Compound	Space group	Case	Method	Remark	E_vac − EF [eV]	lab value
GeCr2SiSe6	-	neutral antisite germanium on the chromium sublattice (Ge_Cr) in a sheet, simulation box of 30 atoms	PBE	-	4.97	-
monoclinic Cr3Se4	-	(001)-oriented surface, 11.4 Å thick film	PBE	-	4.85	-
magnesium platinum silicide Mg2PtSi	-	(10-10)-oriented film, roughly 7 angstroms thick, using the ordered phase's crystallographic axes, outermost magnesium atoms replaced by indium	LDA	-	4.54	-
palladium selenide PdSe2	Pa-3, No. 205	(010)-oriented surface, 12.5 Å thick film	PBE	-	4.93	PdSe2 (puckered pentagonal layered, Pbca): work function 4.88 eV (film, 20 layers, Kelvin probe force microscopy)
tantalum niobium carbide TaNbC2	P4/mmm, No. 123	(110)-oriented surface, 4.4 Å thick film	RPBE	-	3.02	-
intermetallic LaAl3	-	(0001)-oriented film, with a thickness of about 9 Å	LDA	doubtful	3.41	-
ScCd3	P63/mmc	(0001) surface, 9.6 Å film	PBEsol	-	4.01	-
PtSi	-	(010) film, about 7 Å thick, with Co for the outermost Pt	PBE	-	4.71	-
vanadium molybdenum arsenide VMoAs2	P-3m1, No. 164	(10-10)-oriented surface, 8.6 Å thick film	LDA	-	4.88	-
TaMoS4	-	sheet	optB86b-vdW	-	6.12	-
rock salt TiN	-	(110)-oriented surface, 10.5 Å thick film	LDA	-	3.53	TiN (Fm-3m): work function 4.7 eV
titanium niobium germanide TiNbGe2	Cmmm, No. 65	(010)-oriented surface, 9.4 Å thick film	PBEsol	-	3.84	-
BaMgGe	-	(100) film, about 12 Å thick	PBEsol	-	2.99	-
tungsten niobium silicide WNbSi4	-	(001)-oriented film, roughly 12 Å in thickness, outermost Si sites occupied by As	PBEsol	-	4.76	-
ZrSSe	-	Sb substituting for S in a sheet, 1 in 12	PBEsol	doubtful	5.67	-
HfTi2	C2/m	(110) surface, 8.6 Å film	LDA	-	3.67	-
intermetallic TiAl	C2/m, No. 12	(010)-oriented surface, 13.2 Å thick film	PBE	-	3.46	-
titanium tantalum niobium carbide Ti3Ta2NbC6	C2/m, No. 12	(100)-oriented surface, 9.3 Å thick film	PBE	-	3.98	-
niobium phosphide NbP	I41md, No. 109	(110)-oriented surface, 5.9 Å thick film	PBEsol	-	3.92	-
NaTl-type LiZn	Fd-3m, No. 227	(111)-oriented surface, 10.5 Å thick film	LDA	-	2.92	-
AlB2N2P	Imm2	(100) surface, 6.4 Å film	PBE+D3	-	4.29	-
Nb2As3P	Cm, No. 8	(010)-oriented surface, 10.0 Å thick film	r²SCAN+D3(BJ)	-	4.49	-
hcp Cd	P63/mmc	(0001) surface, 7.9 Å film	PBE	-	4.00	Cd (P63/mmc): work function 4 eV (photoelectric)
SnBiSbSe4	-	Cd substituting for Bi in a sheet, 1 in 4	r2SCAN	doubtful	5.75	-